{"formula": "Be2GeSiN4", "sg": "I-4", "xc": "HSE06 hybrid DFT", "calculated band gap [eV]": 4.72}
{"formula": "BaSn3S4", "sg": "Pm", "xc": "HSE06 hybrid DFT", "calculated band gap [eV]": 1.26}
{"formula": "Zn3NF3", "sg": "Pm-3m", "xc": "r2SCAN meta-GGA", "calculated band gap [eV]": 1.81}
{"formula": "ZnGe3Sb2", "sg": "P-421m", "xc": "HSE06 hybrid DFT", "calculated band gap [eV]": 0.00}
{"formula": "RbBa2Zr2N4F", "sg": "I4/mmm", "xc": "r2SCAN meta-GGA", "calculated band gap [eV]": 1.57}
{"formula": "TlCu3S2", "sg": "C2/m", "xc": "HSE06 hybrid DFT", "calculated band gap [eV]": 1.14}
{"formula": "LaBiO2Te", "sg": "Cmcm", "xc": "HSE06 hybrid DFT", "calculated band gap [eV]": 1.58}
{"formula": "LiCd2InSb4", "sg": "Pc", "xc": "r2SCAN meta-GGA", "calculated band gap [eV]": 0.22}
{"formula": "BaTeF6", "sg": "P21", "xc": "HSE06 hybrid DFT", "calculated band gap [eV]": 6.15}
{"formula": "HgTa2O6", "sg": "Pnma", "xc": "r2SCAN meta-GGA", "calculated band gap [eV]": 2.74}
{"formula": "Cs2Sr2SbAsO6", "sg": "P21", "xc": "G0W0 with spin-orbit coupling", "calculated band gap [eV]": 5.80}
{"formula": "TlPaO3", "sg": "Pm-3m", "xc": "r²SCANh", "calculated band gap [eV]": 3.85}
{"formula": "ordered In0.25Al0.75As", "sg": "P-43m", "xc": "HSE06 hybrid DFT", "calculated band gap [eV]": 2.16}
{"formula": "CdInPS", "sg": "Pmn21", "xc": "HSE06 hybrid DFT", "calculated band gap [eV]": 1.51}
{"formula": "(OF2)(CF4)", "sg": "Cm", "xc": "r²SCAN+rVV10", "calculated band gap [eV]": 3.95}
{"formula": "Ag2GeCl6", "sg": "P-31m", "xc": "HSE06 hybrid DFT", "calculated band gap [eV]": 1.19}
{"formula": "Co3Be13Al2", "sg": "I-4m2", "xc": "r2SCAN meta-GGA", "calculated band gap [eV]": 0.00}
{"formula": "hexagonal Y2O2S", "xc": "HSE06 hybrid DFT", "calculated band gap [eV]": 4.14, "lab value": "band gap 4.6 eV"}
{"formula": "ordered Hg0.5Cd0.5I2", "sg": "P2/m", "xc": "TASK", "calculated band gap [eV]": 1.86}
{"formula": "SrSbO3", "sg": "R-3", "xc": "HSEsol", "calculated band gap [eV]": 2.20}
{"formula": "chalcopyrite CdSiAs2", "sg": "I-42d", "xc": "r2SCAN meta-GGA", "calculated band gap [eV]": 1.07, "lab value": "band gap 1.51 eV (chalcopyrite)"}
{"formula": "NaAlTi7O16", "sg": "Pmm2", "xc": "B3LYP", "calculated band gap [eV]": 4.38}
{"formula": "NF3", "sg": "R3c", "xc": "HSE06 hybrid DFT", "calculated band gap [eV]": 8.88}
{"formula": "Na2SnS3", "sg": "C2/m", "xc": "HSE06 hybrid DFT", "calculated band gap [eV]": 2.60}